DFT results

ordered Mg0.75Cd0.25O (Cm) / DFT-PBEsol / density: 4.226 g/cm³ / mean distance to the nearest neighbour: 2.058 Å / lattice constant a: 10.73 Å / lattice constant b: 3.580 Å / lattice constant c: 10.77 Å / β of the conventional cell: 108.7 °
Au2CuSn (Pmm2) / DFT-PBEsol / density: 13.90 g/cm³ / mean distance to the nearest neighbour: 2.746 Å / lattice constant a: 4.390 Å / lattice constant b: 6.111 Å / lattice constant c: 5.131 Å / mean distance from the Au site to its 12 nearest neighbours: 2.912 Å
AuBiS2 (P3m1) / DFT-PBEsol / density: 7.496 g/cm³ / mean distance to the nearest neighbour: 2.575 Å / lattice constant c: 6.917 Å / mean distance from the S site to its first shell of neighbours: 2.614 Å
ZrTe2 (P-3m1) / PBE+D3(BJ) / density: 6.761 g/cm³ / mean distance to the nearest neighbour: 2.887 Å / lattice constant a: 3.876 Å / lattice constant c: 6.541 Å / mean distance from the Te site to its 3 nearest neighbours: 2.887 Å [lab value: density = 6.38 g/cm³, a = 3.95, c = 6.63 Å (octahedral, metal-rich sample)]
AuSb2 (Fm-3m) / DFT-PBEsol (remark: doubtful) / density: 9.422 g/cm³ [lab value: AuSb2 (pyrite type, Pa-3): density = 9.89 g/cm³ (X-ray density)]
Au2ZnSnTe4 (I-42m) / DFT-r2SCAN / density: 7.154 g/cm³ / mean distance to the nearest neighbour: 2.709 Å / lattice constant a: 6.302 Å / lattice constant c: 12.72 Å / mean distance from the Te site to its 4 nearest neighbours: 2.739 Å
GdLaO3 (P3m1) / DFT-PBEsol / density: 7.661 g/cm³ / mean distance to the nearest neighbour: 2.335 Å / lattice constant a: 3.810 Å / lattice constant c: 5.933 Å / mean distance from the La site to its 4 nearest neighbours: 2.380 Å
ordered Al0.5Ga0.5N (R-3m) / DFT-PBEsol / density: 5.849 g/cm³ / mean distance to the nearest neighbour: 2.055 Å / lattice constant a: 2.925 Å / lattice constant c: 14.33 Å / mean distance from the Al site to its 6 nearest neighbours: 2.040 Å
Sn2HfGeAs4 (Cm) / DFT-PBE / density: 5.447 g/cm³ / mean distance to the nearest neighbour: 2.537 Å / lattice constant a: 11.50 Å / lattice constant b: 7.386 Å / lattice constant c: 6.702 Å / β of the conventional cell: 122.4 °
Al3PSb2 (I-4m2) / DFT-PBE / density: 3.671 g/cm³ / mean distance to the nearest neighbour: 2.563 Å / lattice constant a: 4.234 Å / lattice constant c: 17.93 Å / mean distance from the Al site to its 4 nearest neighbours: 2.595 Å
cubic BaCl2 (Fm-3m) / PBE+D3(BJ) / density: 3.549 g/cm³ / mean distance to the nearest neighbour: 3.163 Å / lattice constant a: 7.304 Å / shortest distance from Ba to another atom: 3.163 Å [lab value: a = 7.311 Å (fluorite); BaCl2 (Pnma): density = 3.92 g/cm³]
WHfSe2Te2 (P-6m2) / rev-vdW-DF2 (remark: doubtful) / density: 8.950 g/cm³ / mean distance to the nearest neighbour: 2.738 Å / lattice constant a: 3.417 Å / lattice constant c: 14.23 Å / mean distance from the Hf site to its 6 nearest neighbours: 2.907 Å
RbF (P63/mmc) / DFT-PBE / density: 3.042 g/cm³ / mean distance to the nearest neighbour: 2.775 Å / lattice constant a: 4.807 Å / lattice constant c: 5.700 Å / shortest distance from Rb to another atom: 2.775 Å [lab value: RbF (rock-salt, Fm-3m): density = 3.74 g/cm³]
CaGa2P2 (R-3m) / DFT-PBE / density: 3.734 g/cm³ / mean distance to the nearest neighbour: 2.547 Å / lattice constant a: 3.879 Å / lattice constant c: 24.72 Å / mean distance from the P site to its 3 nearest neighbours: 2.451 Å [lab value: CaGa2P2 (hexagonal, P63/mmc): density = 3.853 g/cm³ (single crystal, 200 K, X-ray density)]
Fe5Co3Mn2 (P4/mmm) / DFT (LDA) / density: 9.058 g/cm³ / mean distance to the nearest neighbour: 2.373 Å / lattice constant a: 2.722 Å / lattice constant c: 14.00 Å / mean distance from the Mn site to its 14 nearest neighbours: 2.532 Å
cotunnite-type SrH2 (Pnma) / DFT-PBEsol / density: 3.471 g/cm³ / mean distance to the nearest neighbour: 2.449 Å / lattice constant a: 6.247 Å / lattice constant b: 3.813 Å / lattice constant c: 7.201 Å / mean distance from the Sr site to its 9 nearest neighbours: 2.558 Å [lab value: density = 3.26 g/cm³ (orthorhombic), a = 6.361, b = 3.857, c = 7.303 Å (293 K, diffraction, on the paper's own axes)]